DFT results

WVGeSi₃ in P4mm / SCAN (remark: doubtful: it includes the strain energy of another functional's geometry) / E_form: -0.24 eV per atom
LaTlSSe in R3m / revPBE / reciprocal of the direction-averaged inverse hole effective mass: 0.420 m_0
Sr₄CoMoO₈ in Cmmm / PBE+U / total magnetic moment per atom: 0.00 μ_B/atom
wurtzite aluminum nitride in P6₃mc / r2SCAN / wavenumber of the lowest-lying optical phonon at the Brillouin zone centre (negative if imaginary): 249.3 cm⁻¹ / relative permittivity ε_r (electronic contribution, averaged over directions): 4.201 / n_∞ (orientational average): 2.050 / birefringence Δn (n_e − n_o): 0.046; vs observed: electronic permittivity 4.6, refractive index 2.15 (wurtzite, 300 K, infrared)
KCuH₂O₂ in Pm / PBE+D3(BJ) / conduction-band effective mass: 0.62 m_0
MnCoAlSi in F-43m, ε_[111] = +0.75%, uniaxial / vdW-DF-C09 / mean Fermi velocity ⟨v_F⟩: 3.062 10⁵ m/s / strain energy: 0.698 meV/atom / uniaxial stress (tension positive): 2.447 GPa
Ag₈SnSe₆ in Pmn2₁ / PBE / cell parameter a: 8.099 Å / cell length b: 7.929 Å / c-axis lattice parameter: 11.23 Å / calculated density: 6.699 g/cm3 / mean nearest-neighbour distance: 2.607 Å / shortest bond length from Se to its first coordination sphere: 2.552 Å; vs observed: a = 11.07 Å (β', 298 K, on the paper's own axes), density 7.01 g/cm³ (298 K, directly measured density)
Ruddlesden-Popper Sr2ZrO4 in I4/mmm, -2.4% uniaxial strain along [001], other dimensions held / LDA / strain energy: 7.766 meV/atom / uniaxial stress (tension positive): -6.856 GPa
SnO2 in P42/nmc / PBE0@PBE / computed band gap E_g: 3.08 eV; vs observed: SnO2 (rutile, P42/mnm): band gap 3.7 eV
MnFe3Co2Ni2 in Fmmm, +2% biaxial strain in the (001) plane, other dimensions held / PBE / computed band gap E_g: 0.00 eV
MnPtGa in P6₃/mmc, -2.4% isotropic strain within the (0001) plane / LDA / cell volume per atom: 13.4 Å³/atom; vs observed: unstrained MnPtGa (P63/mmc): volume 15.08 Å³/atom (diffraction)
LaTaN₂O in Fmmm / PBE (remark: doubtful) / conduction-band effective mass: 0.37 m_0
GeO₂ (germanium oxide) in C2/c / HSE06@PBE / computed band gap E_g: 5.48 eV; vs observed: GeO2 (rutile, P42/mnm): band gap 4.68 eV
CsLiCoF4 in P4/mmm, at 1.5 GPa / r2SCAN / cell volume per atom: 15.5 Å³/atom
HfRuN₂ in P-3m1 / r2SCAN / D(E) averaged from about 0.2 eV below to about 0.2 eV above E_F: 0.414 states/eV per atom
MgZnCrO₄ in P4₃22 / PBE+U / cell volume per atom: 10.9 Å³/atom